Computed values

| crystal | space group | system | method | remark | result | experimental value |
|---|---|---|---|---|---|---|
| HfTiZr4In4 | P4/m | - | r²SCAN | doubtful | length of lattice vector c 3.930 Å | - |
| Mg3VNi4 | R-3m | -0.8% uniaxial strain along [11-20] | r²SCAN | - | length of lattice vector c 20.59 Å; crystal density 5.679 g/cm3; average nearest-neighbor distance 2.473 Å; min. Ni–1NN distance 2.405 Å; maximum first-shell bond length around nickel 2.974 Å; mean lateral strain ε_lat 0.246 % | - |
| CuAsSe4 | I-4 | - | GGA-PBEsol | doubtful | length of lattice vector c 6.197 Å | - |
| Mn2B | I4/mcm | -1.5% uniaxial strain along [100] | r²SCAN | - | length of lattice vector c 4.089 Å; crystal density 7.855 g/cm3; average nearest-neighbor distance 2.103 Å; min. B–1NN distance 2.045 Å; maximum first-shell bond length around boron 2.146 Å; mean lateral strain ε_lat 0.451 % | unstrained Mn2B (CuAl2 type, I4/mcm): a = 5.148, c = 4.208 Å (X-ray diffraction), density = 7.2 g/cm³ (directly measured, not X-ray, direct density measurement) |
| Pb2ZnF6 | I4/mmm | - | HSE | doubtful: two programs disagree under PBEsol | length of lattice vector c 16.00 Å; average distance from the Pb site to its 4 nearest neighbors 2.496 Å | - |
| MoZn | I4/mmm | (100) in-plane biaxial strain of +2% | r²SCAN | - | length of lattice vector c 12.16 Å; crystal density 8.806 g/cm3; average nearest-neighbor distance 2.644 Å; min. Zn–1NN distance 2.645 Å; maximum first-shell bond length around zinc 3.166 Å; lattice strain perpendicular to the (100) planes -1.464 % | - |
| CoNiP | P4/nmm | (100) in-plane biaxial strain of +1.5% | r²SCAN | - | length of lattice vector c 5.758 Å; crystal density 7.616 g/cm3; average nearest-neighbor distance 2.157 Å; min. Ni–1NN distance 2.245 Å; maximum first-shell bond length around nickel 2.373 Å; lattice strain perpendicular to the (100) planes -1.591 % | - |
| C4H12CuN2O4 | P21/c | at p = 0.5 GPa | HSE06+D3 | doubtful: two programs disagree under rVV10 | length of lattice vector c 7.131 Å | C4H12CuN2O4 (P21/c): a = 5.452, b = 10.22, c = 7.518 Å (single crystal, 295 K, single-crystal X-ray diffraction, on the paper's own axes) |
| La4Ti3O12 | R-3 | (11-20) in-plane biaxial strain of -1% | r²SCAN | - | length of lattice vector c 25.94 Å; crystal density 6.399 g/cm3; average nearest-neighbor distance 2.018 Å; min. O–1NN distance 1.861 Å; maximum first-shell bond length around oxygen 2.102 Å; lattice strain perpendicular to the (11-20) planes 0.715 % | unstrained La4Ti3O12 (12R, R-3): a = 5.551, c = 26.178 Å |
| ordered Cd0.5Hg0.5S | R3m | (10-10) in-plane biaxial strain of +1.5% | HSE | - | length of lattice vector c 20.73 Å; crystal density 6.003 g/cm3; average nearest-neighbor distance 2.564 Å; min. S–1NN distance 2.556 Å; maximum first-shell bond length around sulfur 2.576 Å; lattice strain perpendicular to the (10-10) planes -1.583 % | - |
| PtCu3 | P4/nmm | (001) in-plane biaxial strain of +2.4% | r²SCAN | doubtful | length of lattice vector c 12.87 Å | - |
| ScCuPb | P-62m | (10-10) in-plane biaxial strain of -1.6% | r²SCAN | - | length of lattice vector c 4.308 Å; crystal density 8.909 g/cm3; average nearest-neighbor distance 2.773 Å; min. Pb–1NN distance 2.682 Å; maximum first-shell bond length around lead 2.959 Å; lattice strain perpendicular to the (10-10) planes 1.559 % | - |
| Sc4PdCu2Ga | R-3m | (11-20) in-plane biaxial strain of -0.5% | r²SCAN | - | length of lattice vector c 22.69 Å; crystal density 5.689 g/cm3; average nearest-neighbor distance 2.810 Å; min. Cu–1NN distance 2.801 Å; maximum first-shell bond length around copper 3.317 Å; lattice strain perpendicular to the (11-20) planes 0.404 % | - |
| Ge5SnS5Se | P3m1 | -1.5% biaxial strain in the (10-10) plane | GGA-PBEsol | - | length of lattice vector c 19.04 Å | - |
| ZrNbCAs | P-3m1 | +1.2% biaxial strain in the (10-10) plane | r²SCAN | - | length of lattice vector c 24.70 Å; crystal density 7.234 g/cm3; average nearest-neighbor distance 2.395 Å; min. Nb–1NN distance 2.246 Å; maximum first-shell bond length around niobium 2.293 Å; lattice strain perpendicular to the (10-10) planes -0.969 % | - |
| Fe5Pt2PdNi2 | P4/mmm | (100) in-plane biaxial strain of +2.4% | GGA-PBEsol | - | length of lattice vector c 18.43 Å; crystal density 11.59 g/cm3; average nearest-neighbor distance 2.548 Å; min. Fe–1NN distance 2.518 Å; maximum first-shell bond length around iron 2.689 Å; lattice strain perpendicular to the (100) planes -1.338 % | - |